Calculated properties

crystal  symmetry  case  theory  remark  result  experimental value
NbRu3B  No. 221  -  HISS+SOC  -  volume per atom 12.9 Å3/atom  -
RbMgTlF4  No. 107  -2.4% biaxial strain in the (001) plane  r2SCAN+D4  -  volume per atom 15.7 Å3/atom  -
YNi4Al  No. 65  -  PBEsol+DMFT  -  largest persistent d-electron local moment in the paramagnet 0.070 μ_B; largest unscreened (instantaneous) d-shell local moment 1.006 μ_B; mass enhancement m*/m 1.337  -
ordered Ta0.4Nb0.6  No. 69  -  r2SCAN+SOC  -  volume per atom 18.1 Å3/atom  -
Ba2SrAg  No. 99  -  PET-OMAD-S (machine-learned potential)  -  K0 13 GPa  -
delafossite ScCuO2  No. 166  +1% biaxial strain in the (11-20) plane  DFT-r2SCAN  -  theoretical smallest valence-to-conduction band gap at the same k-point 2.454 eV  unstrained ScCuO2 (3-layer polytype, R-3m): optical gap 3.88 eV (powder, UV-vis absorption spectra)
ordered KLiTe0.5Se0.5  No. 26  -  DFT-PBEsol  -  εs 10.3  -
half-Heusler TiPtGe  No. 216  -3% biaxial strain in the (110) plane  SCAN+rVV10  -  volume per atom 16.4 Å3/atom  -
Ni3Sn4  No. 12  -  PET-OMat-S (machine-learned potential)  without LO-TO splitting  highest Γ-point phonon frequency 237 cm⁻¹  -
TiCoSi  No. 129  at 15 GPa  BEEF-vdW  -  theoretical VBM–CBM gap 0.00 eV  -
CuAl  No. 221  +2.4% biaxial strain in the (001) plane  DFT-HSE06  -  volume per atom 13.3 Å3/atom  unstrained CuAl (C2/m): volume 14.03 Å³/atom (diffraction)
Zr2WN3  No. 164  -  DFT-PBEsol  -  K0 305 GPa  -
fluorite-type PtSn2  -  -2.4% biaxial strain in the (110) plane  DFT-HSE06  -  theoretical VBM–CBM gap 0.00 eV  -
As4Se4Br3Cl  Cm  on the lattice of Sb4Se4Br3Cl  r2SCAN+D3(BJ)  -  mean nearest-neighbour distance 2.528 Å; mean As-site bond distance (CN = 6) 2.801 Å  -
ordered AlTe0.25S0.75  No. 8  -  r2SCAN+D3(BJ)-ATM  -  highest phonon frequency at q = 0 for the cell used in the calculation 480.3 cm⁻¹; alloy formation enthalpy from the P-3m1 parent compounds AlTe and AlS 45.94 meV per atom  -
ordered Sc0.5In0.5N  No. 12  -  DFT-PBEsol  -  K0 195 GPa  -